With DFT (r2SCAN), we obtain for GaSc3N3As (P3m1, no. 156) (remark: without LO-TO splitting) an ω_max(Γ) of 640 cm⁻¹.
In experiments on MoP (P-6m2), the density is 7.5 g/cm³. Calculations on MoP (Fm-3m, no. 225) with DFT (r2SCAN) yield a calculated density of 6.997 g/cm^3, an average nearest-neighbor distance of 2.470 Å, an a-axis lattice constant of 4.939 Å and a min. NN distance for Mo of 2.470 Å.
Calculations on ordered Mg0.5Cd0.5Te (P-4m2, no. 115) (+1.2% isotropic strain within the (001) plane) with DFT (r2SCAN) yield a lattice strain Δd/d0 of the (001) planes of -1.651 %.
Calculations on Pt3Cd (P4/mmm, no. 123) (lattice fixed to that of Pt3Au) with DFT (r2SCAN) yield an electron-phonon resistivity at 300 K of 13.3 uOhm cm.
Calculations on TiRhAs (F-43m, no. 216) with r²SCAN+rVV10 yield a calculated band-gap energy of 1.05 eV.
With MACE-MPA-0 (machine-learned potential), we obtain for Mo3AlGa2Sb3 (Fmm2, no. 42) a G_Hill of 82.50 GPa, a Hill-averaged Young's modulus of 207.3 GPa, a max. Γ phonon freq. (computed cell) of 277.0 cm⁻¹, a mixing energy relative to MoAlSb and MoGaSb in the I4mm structure of -2.040 meV/atom, a Voigt-Reuss-Hill Poisson ratio ν_VRH of 0.256 and a polycrystalline longitudinal sound velocity of 5.377 km s⁻¹.
Calculations on CsZnSbCl6 (P312) with DFT-PBEsol yield a V/N of 32.7 Å³ per atom.
Calculations on Ca2SrBr6 (P-62m, no. 189) with r²SCAN+SOC yield a V/N of 28.5 Å³ per atom.
Calculations on Sr2LaTaO6 (R-3) (on the lattice of Ca2LaTaO6) with hybrid DFT (HSE06) yield a calculated band-gap energy of 5.46 eV.
With DFT-PBEsol, we obtain for Ta5Fe (Cmmm, no. 65) a V/N of 16.3 Å³ per atom.
Calculations on In3Ga3As4P2 (P3m1) with r²SCAN+D3(BJ)-ATM+SOC yield a V/N of 24.4 Å³ per atom.
Calculations on AgMg5 (P-62m, no. 189) with DFT-PBEsol yield a V/N of 20.4 Å³ per atom.
Calculations on Sr2Ir3Rh (R-3m, no. 166) with PET-OMat-S (machine-learned potential) yield a C44 of 49.51 GPa, a Voigt-Reuss-Hill Poisson ratio ν_VRH of 0.354, a polycrystalline longitudinal sound velocity of 3.959 km s⁻¹, a polycrystalline transverse sound velocity of 1.883 km s⁻¹ and a Debye temperature from elastic constants of 234.6 K.
With hybrid DFT (HSE06), we obtain for NaVOBr3Cl (P1, no. 1) a calculated minimum vertical band gap of 1.746 eV.
Calculations on Cs2RbMg3H9 (R-3m, no. 166) ([11-20] axis strained uniaxially by -1%) with DFT-PBEsol yield a calculated minimum vertical band gap of 3.346 eV.
Calculations on Ba2La4S5O3 (Cm, no. 8) with r²SCAN+D4 yield an average electronic part of the relative permittivity of 4.513 and an isotropically averaged refractive index n(λ → ∞) of 2.124.
Calculations on AlIn2GaPSb3 (Pm, no. 6) with r²SCAN+D3(BJ) yield a V/N of 29.3 Å³ per atom.
Calculations on TiCr5 (C2/m, no. 12) with hybrid DFT (HSE06) yield a calculated band-gap energy of 0.00 eV.
With DFT-PBEsol, we obtain for TiZn (Pmma, no. 51) (lattice fixed to that of TiAl) an electron-phonon coupling constant λ of 0.400 and an average distance an electron travels between collisions at 300 K of 3.188 nm.
Calculations on Y3Sc2GaN6 (P4/mmm, no. 123) (lattice fixed to that of Y3Sc2InN6) with hybrid DFT (HSE06) yield an average nearest-neighbor distance of 2.335 Å and a mean distance between the gallium site and the 6 closest atoms of 2.352 Å.
With SCAN, we obtain for PNO (I212121, no. 24) a V/N of 12.3 Å³ per atom.
With hybrid DFT (HSE06), we obtain for W2AlC (P63/mmc, no. 194) (-2.25% isotropic strain within the (10-10) plane) a calculated band-gap energy of 0.00 eV.
With hybrid DFT (HSE06), we obtain for Cs3TeO4F (P-43m, no. 215) (+3% isotropic strain within the (111) plane) a calculated minimum vertical band gap of 5.007 eV.
With HISS, we obtain for SrCuO6I (P312, no. 149) (remark: doubtful) a directional harmonic mean hole mass ⟨1/mh*⟩⁻¹ of 6.071 mₑ.
Calculations on SrAlPt2Sn (I-4m2) with GAM yield a lowest ω_opt(Γ) (< 0 if imaginary) of 71.46 cm⁻¹.
With BEEF-vdW, we obtain for Sr6AlFeO2 (Fm-3m, no. 225) an electronic density of states near the Fermi level (within about 0.2 eV) of 1.003 states/eV per atom, a spin polarisation near the Fermi level of -88.05 % and a highest spin magnetic moment among all atomic sites of 2.819 Bohr magnetons.
Calculations on PdPt3Ag2S6 (C2/m, no. 12) with DFT (r2SCAN) yield an E_f of -0.42 eV per atom.
Calculations on WIr4Al3 (P4/mmm) (on the lattice of WCu4Al3) with DFT (r2SCAN) yield an electron-phonon resistivity at 300 K of 6.3 uOhm cm.
With MACE-MPA-0 (machine-learned potential), we obtain for HgYOSe (C2, no. 5) (remark: doubtful) a lowest ω_opt(Γ) (< 0 if imaginary) of 12.83 cm⁻¹.
With rSCAN, we obtain for InGaAl2N4 (P3m1, no. 156) a calculated minimum vertical band gap of 1.536 eV.
Calculations on Y4N2S2Se (C2/m, no. 12) with DFT-PBEsol yield an E_f of -1.97 eV per atom.
Measurements on Ti3Sb (Pm-3n) find a volume of 17.76 Å³/atom (diffraction). Calculations on Ti3Sb (Pm-3m, no. 221) with BEEF-vdW yield a V/N of 17.9 Å³ per atom.